crystal; symmetry; system; theory; remark; result; experiment
Ca2IrB; #160; -; Eliashberg theory (on r2SCAN's linear response, with PBEsol's spin-orbit correction); -; "Sommerfeld coefficient γ (r2SCAN, SOC-corrected where applicable) 7.50 mJ/(mol K²); anisotropic Migdal–Eliashberg critical temperature Tc (r²SCAN, SOC-corrected where applicable) 1.6 K; electron-phonon coupling constant λ 0.36; isotropic Eliashberg Tc 0.0 K; electron–phonon coupling constant times mean square phonon energy (r2SCAN, including any spin–orbit correction) 308 meV²; logarithmic moment ω_log of the Eliashberg spectral function at the r2SCAN level, after any spin-orbit correction 15.8 meV"; -
Li2TeO4; #91; -; r2SCANh; -; "high-frequency dielectric constant ε∞ 3.04; min. optical phonon freq. (Γ point) 98 cm-1; ω_max(Γ) with LO–TO splitting 840 cm-1"; -
Ca2W3O8; #8; -; r2SCAN+rVV10; -; "shear modulus of elasticity 62 GPa; Young's modulus 163 GPa"; -
SrLaMgRuO6; Pc; (010) surface; r²SCAN; -; E_surf 1.4 J/m2; -
ZnF2; #60; -; first-order quasi-harmonic phonons in HSE06 (with r2SCAN's k-mesh correction); -; "vibrationally corrected HSE06 volume V at room temperature 11.75 Å3/atom; fraction of the positive contribution to thermal expansion canceled by modes with negative Grüneisen parameters at room temperature (HSE06) 0.00 %"; ZnF2 (P42/mnm): volume = 11.56 Å³/atom (293 K, diffraction)
Sc3TaRu4; Im-3m; spin-orbit: if heavy; the bands' velocities (r2SCAN, with PBEsol's spin-orbit correction); -; ħω_p (r²SCAN) 6.09 eV; -
CaGa4O7; C2/c; -; HSE06; -; atomic volume 14 Å3/atom; volume = 13.36 Å³/atom (diffraction)
Ag2HgGeTe4; #82; -; r²SCAN; -; "Λ at κ_cum/κL = 0.5 (r2SCAN phonon BTE, 300 K) 34.0 nm; relative weight of four-phonon processes in the scattering of heat-conducting phonons at room temperature (r2SCAN Boltzmann transport) 29.9 %"; -
Hf3InN; #63; -; r²SCAN; -; bulk modulus B 149 GPa; -
HfVCl6; P-31c; -; r2SCAN+U+rVV10; without scattering by spins; "BTE-calculated LTC along the a axis at room temperature using r2SCAN+U 3.06 W/(m·K); κ_lat,b (300 K, BTE, r²SCAN+U) 3.06 W/(m·K); κph ∥ c (300 K, BTE, r2SCAN with Hubbard U) 0.75 W/(m·K); orientation-averaged κph at room temperature with all elements monoisotopic (Boltzmann transport, r2SCAN with a Hubbard U correction) 2.31 W/(m·K); lattice thermal conductivity along the most conductive direction at room temperature (dispersion-corrected r2SCAN+U) 3.06 W/(m·K)"; -
Ta5W3; P4/mmm; -; r2SCAN+rVV10; -; net magnetization 0.0 μB per atom; -
Cu2O(SO4); C2/m; -; r²SCAN; -; ΔE = E(FM) − E(lowest order, noncollinear included) 12 meV per magnetic atom; -